Q: What does PBEsol give for a neutral O vacancy defect (site 6 of 6) in Mg₃CdZn₂O₆ [P1, triclinic] (24 atoms/cell)?
A: The calculated widest gap near the Fermi level is 1.664 eV and the calculated gap between filled and empty levels is 1.664 eV.

Task: estimate the HSE06@PBE result for In₃GaSe₂S₂ [P3m1, trigonal].
Answer: calculated widest gap near the Fermi level 1.128 eV and calculated gap between filled and empty levels 1.128 eV

Task: estimate the PBEsol result for a N atom occupying an O lattice site in rutile GeO₂ (doped at 1 in 16, biaxially strained by -2% in the (001) plane).
Answer: calculated widest gap near the Fermi level 0.906 eV and calculated gap between filled and empty levels 0.628 eV
Experimentally, undoped GeO2 (rutile, P42/mnm) has a band gap of 4.68 eV (10 K, optical absorption).

Q: What does PBEsol0 give for a neutral O vacancy defect (next to 2 Fe and 2 Sc) in FeScO₃ [R32, rhombohedral] (40 atoms/cell) (remark: doubtful)?
A: The calculated widest gap near the Fermi level is 2.143 eV.

Q: What does r²SCAN give for Cd₂GeSiO₆ [R3, rhombohedral]?
A: The calculated widest gap near the Fermi level is 2.730 eV and the calculated gap between filled and empty levels is 2.730 eV.

Q: What does HSE06 give for a sheet of BiSbTe3?
A: The calculated widest gap near the Fermi level is 1.139 eV and the calculated gap between filled and empty levels is 1.139 eV.

Q: What does HSE06 give for a neutral N vacancy defect in AlN [R3̄m, rhombohedral] (biaxial ε_∥ = +0.8% on (111), 32 atoms/cell)?
A: The calculated widest gap near the Fermi level is 3.644 eV, the calculated gap between filled and empty levels is 0.000 eV, the net spin moment of the cell is 1 μB and the largest spin moment on one atom is 0.036 μB.
In the lab, undoped AlN (2H, P63mc) shows a band gap of 6.2 eV (direct).

Q: What does mBJ give for a C atom occupying a N lattice site (site 1 of 8) in Si₅GeN₈ [Pm, monoclinic] (substituted fraction x = 1/16) (remark: doubtful)?
A: The calculated widest gap near the Fermi level is 2.364 eV.

Q: What does r²SCAN give for MoSSe [P6̄m2, hexagonal] ((0001) biaxial strain, ε_∥ = -0.75%)?
A: The calculated widest gap near the Fermi level is 1.030 eV and the calculated gap between filled and empty levels is 1.030 eV.
In the lab, MoSSe (P3m1) shows an optical gap of 1.68 eV (film, 1 layer, photoluminescence).

Task: estimate the LDA result for Li₂TaNbO₆ [R3, rhombohedral].
Answer: calculated widest gap near the Fermi level 3.373 eV and calculated gap between filled and empty levels 3.373 eV

Q: What does optB88-vdW give for WSSe [P3m1, trigonal]?
A: The calculated widest gap near the Fermi level is 0.240 eV and the calculated gap between filled and empty levels is 0.240 eV.
In experiments on WSSe (P3m1), the optical gap is 1.89 eV (film, 1 layer, 4 K, reflectance contrast and photoluminescence).

Task: estimate the revPBE result for Si substituting for P in Sr2ZnP2 [C2/c] (1 in 12).
Answer: calculated widest gap near the Fermi level 0.511 eV and calculated gap between filled and empty levels 0.000 eV

Q: What does PBE give for a Ga atom occupying a Si lattice site in HfSiO₄ [F4̄3m, cubic] (substituted fraction x = 1/4)?
A: The calculated widest gap near the Fermi level is 4.748 eV and the calculated gap between filled and empty levels is 0.000 eV.
As measured, undoped HfSiO4 (amorphous) has a band gap of 6.0 eV.

Q: What does PBE give for Ga₂Al₃P₄As [Cm, monoclinic]?
A: The calculated widest gap near the Fermi level is 1.540 eV and the calculated gap between filled and empty levels is 1.540 eV.

Task: estimate the HSE06@PBE result for a neutral native Se interstitial in Bi₂O₂Se [I4/mmm, tetragonal] (25 atoms/cell).
Answer: calculated widest gap near the Fermi level 1.203 eV and calculated gap between filled and empty levels 1.203 eV

Task: estimate the HSE06@PBE result for a neutral Sb-on-Ta antisite in TaSbO5 [Pm] (28-atom cell).
Answer: calculated widest gap near the Fermi level 2.731 eV and calculated gap between filled and empty levels 2.731 eV

Task: estimate the HSE06@PBE result for HfS₂ [I4̄2d, tetragonal].
Answer: calculated widest gap near the Fermi level 3.386 eV and calculated gap between filled and empty levels 3.386 eV
When HfS2 (P-3m1) is measured, the band gap is 1.9 eV.

Q: What does PBE+D3(BJ) give for an Al atom occupying a Zr lattice site in HfZrS₄ [P3̄m1, trigonal] (substituted fraction x = 1/4) (remark: doubtful)?
A: The calculated widest gap near the Fermi level is 0.593 eV.

Task: estimate the r²SCAN result for a neutral Cl vacancy defect in ReNCl₄ [I4, tetragonal] (24 atoms/cell).
Answer: calculated widest gap near the Fermi level 1.043 eV and calculated gap between filled and empty levels 0.000 eV

Task: estimate the LDA result for MgZn2S3 [P3m1].
Answer: calculated widest gap near the Fermi level 2.162 eV and calculated gap between filled and empty levels 2.162 eV

Task: estimate the HSEsol result for a neutral Ga vacancy in Al3GaN4 [Pm-3m] (32-atom cell).
Answer: calculated widest gap near the Fermi level 4.380 eV and calculated gap between filled and empty levels 0.000 eV
Experiment gives Al3GaN4 (alloy, P63mc) a band gap of 5.2 eV (film, doped, 295 K, photoluminescence).

Task: estimate the PBE+D3(BJ) result for a Si atom occupying a B lattice site (site 4 of 4) in ScB₃N₄ [Imm2, orthorhombic] (8.33% Si doping).
Answer: calculated widest gap near the Fermi level 0.347 eV and calculated gap between filled and empty levels 0.000 eV

Q: What does HSE06@PBE give for a N atom occupying an O lattice site (site 3 of 4) in HfSn₃O₈ [P2/m, monoclinic] (6.25% N doping)?
A: The calculated widest gap near the Fermi level is 3.014 eV, the calculated gap between filled and empty levels is 3.014 eV, the net spin moment of the cell is 1 μB and the largest spin moment on one atom is 0.314 μB.

Q: What does HSE06@PBE give for LiSnCl3 [R3c]?
A: The calculated widest gap near the Fermi level is 4.397 eV and the calculated gap between filled and empty levels is 4.397 eV.